{"compound": "Ru3FeLa4As4O4", "space_group": "P-4m2, #115", "method": "r²SCAN", "average volume per atom [Å^3/atom]": 18.2}
{"compound": "Np3NaRb2O12", "space_group": "R-3m, #166", "method": "r²SCAN", "average volume per atom [Å^3/atom]": 18.0}
{"compound": "Al2Th", "space_group": "Fd-3m, #227", "method": "r²SCAN", "average volume per atom [Å^3/atom]": 21.6, "measured": "Al2Th (P6/mmm): volume 23.13 Å³/atom (diffraction)"}
{"compound": "AlZnTiSc", "space_group": "I-4m2, #119", "method": "r²SCAN", "average volume per atom [Å^3/atom]": 17.3}
{"compound": "PdMgLiF6", "space_group": "P4_2nm, #102", "method": "r²SCAN", "average volume per atom [Å^3/atom]": 11.1}
{"compound": "In2Sc5Si", "space_group": "I4/mcm, #140", "method": "r²SCAN", "average volume per atom [Å^3/atom]": 21.8}
{"compound": "In3ScLa4", "space_group": "I4/mmm, #139", "method": "r²SCAN", "average volume per atom [Å^3/atom]": 30.4}
{"compound": "Sn2AuAgTe4", "space_group": "P2/m, #10", "method": "r2SCAN+rVV10", "average volume per atom [Å^3/atom]": 26.9}
{"compound": "ZnCuZr2", "space_group": "P4/mmm, #123", "method": "r²SCAN", "average volume per atom [Å^3/atom]": 17.8}
{"compound": "Ga3FeTa2", "space_group": "P6_3/mmc, #194", "method": "r²SCAN", "average volume per atom [Å^3/atom]": 14.6}
{"compound": "Pu3PaRb3Se8", "space_group": "R-3m, #166", "method": "r2SCAN+rVV10", "average volume per atom [Å^3/atom]": 33.6}
{"compound": "In4Rh5Mo", "space_group": "P4/mmm, #123", "method": "r²SCAN", "average volume per atom [Å^3/atom]": 16.1}